DFT results

Ta$_{2}$NbCN$_{2}$ in P3m1 was studied in PET-OMat-S (machine-learned potential), where its minimum optical phonon frequency ω$_{min}$ at the Γ point (imaginary modes negative) equals 109.4 cm-1. B1 RbBr was studied in DFT (PBE), where its ν$_{H}$ equals 0.273, its longitudinal sound velocity v$_{l}$ (polycrystalline) equals 2.530 km/s, its speed of sound (shear waves, polycrystal) equals 1.413 km/s and its Debye temperature derived from elastic moduli equals 133.5 K. In the lab, RbBr (Fm-3m) shows a Poisson's ratio of 0.298 (isotropic average of measured elastic constants), a longitudinal speed of sound of 2.58 km/s (298 K), a transverse speed of sound of 1.387 km/s (rock salt, single crystal, 295 K, Hill average of single-crystal constants, ultrasonic pulse) and a Debye temperature of 129 K (from elastic constants). In$_{2}$AlP$_{2}$As in I-4m2 was studied in DFT-LDA, where its direction-averaged hole mass m$_{h}$ (harmonic mean) equals 0.161 m_0, its Hill shear modulus equals 35.30 GPa, its Hill Young's modulus E$_{H}$ equals 91.30 GPa, its elastic stiffness constant C$_{11}$ equals 129.9 GPa and its elastic stiffness constant C$_{12}$ equals 35.17 GPa. Hf$_{2}$AlNbN$_{4}$ in I-4m2 was studied in DFT (PBEsol), where its ρ(300 K) equals 25.8 μΩ·cm. Within DFT (PBEsol), TiNbSi in P3m1 (remark: without LO-TO splitting) is found to have a top zone-centre optical mode of 402 cm-1. Within PET-MAD-S 1.6 (machine-learned potential), periclase (MgO) (strained +2.25% in shear between [001] and [110]) is found to have a strain energy E$_{s}$ of 2.320 meV per atom and a stress in shear of 3.549 GPa. wurtzite CdSe (-2% (0001) biaxial strain) was studied in DFT (PBEsol), where its calculated bandgap equals 0.45 eV. Measurements on unstrained CdSe (hexagonal, P63mc) find a band gap of 1.7 eV. BeCdSSe in P3m1 (-1.2% (0001) biaxial strain) was studied in DFT (PBEsol) (remark: without LO-TO splitting), where its top zone-centre optical mode equals 516 cm-1. O3-NaRhO$_{2}$ in R-3m (+1% (11-20) biaxial strain) was studied in DFT (PBEsol), where its Hill shear modulus equals 66.69 GPa, its Hill Young's modulus E$_{H}$ equals 169.1 GPa, its strain energy E$_{s}$ equals 1.483 meV per atom, its direction-averaged in-plane stress σ$_{ip}$ (positive for tension) equals 2.411 GPa and its ν$_{H}$ equals 0.268. ordered ZnS$_{0.5}$Te$_{0.5}$ in R3m was studied in PET-OMAD-S (machine-learned potential), where its mean atomic volume equals 23.5 Å3/atom. Within DFT (PBEsol), AgTlSe$_{2}$ in I-42d is found to have an incompressibility of 50 GPa. Within r2SCAN meta-GGA, SnSi3 in P3m1 (+2% biaxial strain in the (0001) plane) is found to have a (0001) out-of-plane strain of -0.576 %. Within r2SCAN meta-GGA, L10 PtZn in P4/mmm (at 2.5 GPa) is found to have a DOS near E$_{F}$ (about ±0.2 eV) of 0.203 states/eV per atom and a mean carrier speed at the Fermi energy of 11.94 10⁵ m/s. Heusler ScNi$_{2}$Sn in Fm-3m was studied in DFT (PBEsol), where its lattice parameter a equals 6.178 Å, its ρ equals 7.918 g/cm^3 and its ⟨d$_{NN}$⟩ equals 2.675 Å. Experiment gives ScNi2Sn (Fm-3m) a = 6.228 Å (diffraction). Within r2SCAN meta-GGA, TaMo$_{3}$ in P4/mmm is found to have a mean atomic volume of 16.1 Å3/atom. Within r2SCAN meta-GGA, nickeline (NiAs) is found to have an in-plane ρ$_{0}$ × λ (⊥ c) of 8.736 10⁻¹⁶ Ω m² and a product of resistivity and electron mean free path along the c direction of 7.725 10⁻¹⁶ Ω m².